Computed values

With PBEsol, we obtain for WRu2Ag (Ama2) a compression modulus of 277 GPa. With r2SCAN+D3(BJ), we obtain for NbTi3Si2Ge2 (Pm) a volume of 15 A^3/atom. In the lab, GeO2 (P42/mnm) shows a static permittivity of 14.5 (single crystal, in the basal plane, infrared reflectance). Calculations on α-PbO2-type germanium dioxide with r2SCAN+D3(BJ) yield an ε(0) of 13. With SevenNet-0 (machine-learned potential), we obtain for PdAlO2 (R-3m) a formation enthalpy of -2.0 eV atom⁻¹. With OFR2, we obtain for NaMoCl6 (R-3) (ε = +3% along [0001], all other strain components zero) a density of states within about 0.2 eV of the Fermi energy of 0.658 states/eV per atom, a degree of spin polarisation around EF of 99.98 %, a max. atomic spin moment ms of 0.890 Bohr magnetons, a total energy per atom referenced to zero strain of 0.451 meV per atom and a uniaxial stress (tension positive) of 0.805 GPa. With r²SCAN, we obtain for Zn3Al (R-3m) a volume of 15 A^3/atom. Calculations on NiCu2Sn4 (C2/m) (under uniaxial strain of +1% in the [001] direction) with LDA yield a computed electronic band gap of 0.0 eV. With r²SCAN, we obtain for In2LuAlS6 (R3) a direction-averaged hole mass mh (harmonic mean) of 0.957 m_e. Calculations on OsOCl2 (Immm) with rVV10 yield a density of states within about 0.2 eV of the Fermi energy of 0.235 states/eV per atom and an average electron speed at the Fermi level of 7.679 10⁵ m/s. Calculations on Ta3ZrN4 (P-6m2) (in the Ta3NbN4 lattice) with PBEsol yield a density of states within about 0.2 eV of the Fermi energy of 0.255 states/eV per atom. Experimentally, BaTeF6 (Fdd2) has a volume of 16.11 Å³/atom (diffraction). With r²SCAN, we obtain for BaTeF6 (C2/m) a volume of 25 A^3/atom. Calculations on SnGeSi (P-3m1) with LDA yield a density of states within about 0.2 eV of the Fermi energy of 0.050 states/eV per atom. With PBEsol, we obtain for aluminum niobate (AlNbO4) (P2_1/c) (remark: doubtful) a CBM effective mass of 0.73 m_e. With PET-OMat-S+D3(BJ) (machine-learned potential), we obtain for kesterite-type CZTS (ε = -4.5% along [001], all other strain components zero) a total energy per atom referenced to zero strain of 12.67 meV per atom and a uniaxial stress (tension positive) of -4.704 GPa. With PBEsol, we obtain for manganese hexafluorotitanate (MnTiF6) (R-3) (remark: without LO-TO splitting) a maximum zone-center phonon frequency (no LO-TO splitting) of 595 cm^-1. Calculations on Rb2CuAuO4 (Amm2) with HSE06 yield a formation enthalpy of -0.8 eV atom⁻¹. With PBEsol, we obtain for CsCu2BiCl6 (R-3) a VRH shear modulus G of 3.30 GPa, a polycrystalline Young's modulus (Hill) of 9.24 GPa, a C11 of 21.80 GPa, a C12 of 11.03 GPa and a C13 of 13.70 GPa. With r²SCAN, we obtain for CsScCdI6 (P312) (remark: doubtful) a direction-averaged hole mass mh (harmonic mean) of 1.766 m_e. With PBEsol, we obtain for BeZn3S4 (P-43m) a formation enthalpy of -0.9 eV atom⁻¹. Calculations on RbLi2F3 (I4/mmm) with PBEsol yield an ε(0) of 9. Calculations on wurtzite beryllium telluride ((11-20)-plane biaxial strain: +0.75%) with WC yield a volume of 22 A^3/atom. Calculations on ordered Ta3Te1.5S0.5 (Amm2) (under uniaxial strain of -1% in the [010] direction) with vdW-DF yield a density of states within about 0.2 eV of the Fermi energy of 0.587 states/eV per atom. With HSE06, we obtain for ordered In0.25Al0.75Sb (P3m1) ((11-20) plane strained biaxially by +3%, remaining dimensions unchanged) a computed minimum direct band gap of 0.906 eV, a total energy per atom referenced to zero strain of 20.82 meV per atom and an avg. in-plane stress (+ = tension) of 3.398 GPa. Calculations on ZnO (R3m) with PET-OMAD-S (machine-learned potential) yield a wavenumber of the lowest-lying optical phonon at the Brillouin zone centre (negative if imaginary) of 64.11 cm^-1. Calculations on Si5C (P3m1) (at 2 GPa) with HSE06 (remark: without LO-TO splitting) yield a maximum zone-center phonon frequency (no LO-TO splitting) of 766 cm^-1. With r²SCAN, we obtain for ordered Ba0.5Sr0.5HfO3 (R3) (shear strain of +0.75% between the [0001] and [11-20] directions) an ε(0) of 13. Calculations on InGaAlN3 (Cm) with PBEsol yield a formation enthalpy of -0.7 eV atom⁻¹. Calculations on CuAl2-type In2Cu (shear strain of +4.5% between the [001] and [100] directions) with PBEsol (remark: without LO-TO splitting) yield a maximum zone-center phonon frequency (no LO-TO splitting) of 174 cm^-1. With DD-PBE0+SOC, we obtain for rubidium arsenate (Rb3AsO4) (P6_3) a computed minimum direct band gap of 6.730 eV. With r²SCAN, we obtain for Sr2ScSbO6 (R-3) a computed minimum direct band gap of 4.585 eV. Calculations on ordered Mg0.5Cd0.25Zn0.25S (R3m) with PBEsol yield a formation enthalpy of -1.1 eV atom⁻¹. Calculations on Ti4WMo3C4 (R3m) with vdW-DF-cx (remark: doubtful: it includes the strain energy of another functional's geometry) yield a formation enthalpy of -0.4 eV atom⁻¹.